DFT results

MS0 predicts that Cs2K4I5Br (space group Amm2) (shear strain of +5.4% between the [001] and [010] directions) has a calculated Eg (direct) of 4.556 eV.
r2SCAN meta-GGA predicts that Zn3InBiSe6 (space group R3) has a calculated Eg (direct) of 1.947 eV.
vdW-DF-cx predicts that C6H8N2O2 (space group P21/c) (at 6 GPa) has a calculated Eg (direct) of 2.091 eV.
AM05 predicts that LaTaN2O (space group Fmmm) has a calculated Eg (direct) of 0.736 eV. Experiment gives LaTaN2O (alloy, Imma) a band gap of 2.0 eV (optical measurement).
HSE06 hybrid DFT predicts that Mg2Ge2PSb3 (space group C2) has a calculated Eg (direct) of 1.189 eV.
HSE12s gives hafnium silicate (space group Cmmm) a calculated Eg (direct) of 3.834 eV.
AK13 gives carbon disulfide (space group P4_2/mnm) (under 4.5 GPa pressure) a calculated Eg (direct) of 2.700 eV.
HSE06+D3(BJ) gives Ta2PdS6 (space group C2/m) (biaxially strained by +1% in the (100) plane) a calculated Eg (direct) of 0.787 eV, an energy difference ΔE with respect to the unstrained lattice of 1.970 meV atom⁻¹ and a mean in-plane stress (negative in compression) of 1.704 GPa.
HSEsol gives MgCdS2 (space group P3m1) (on the lattice of MgZnS2) a calculated Eg (direct) of 3.332 eV and a harmonic mean of the directional hole effective masses of 0.550 mₑ.
PBE0 predicts that Cs4Mg2Cd2Sb3P (space group Fmm2) (at 1.5 GPa) has a calculated Eg (direct) of 1.670 eV.
HSE06 hybrid DFT gives BeAg2F4 (space group I-42m) a calculated Eg (direct) of 3.328 eV and a median photon energy hν for optical transitions of 12.14 eV.
r2SCAN meta-GGA gives LaLuGeN2O2 (space group P3m1) a calculated Eg (direct) of 1.909 eV.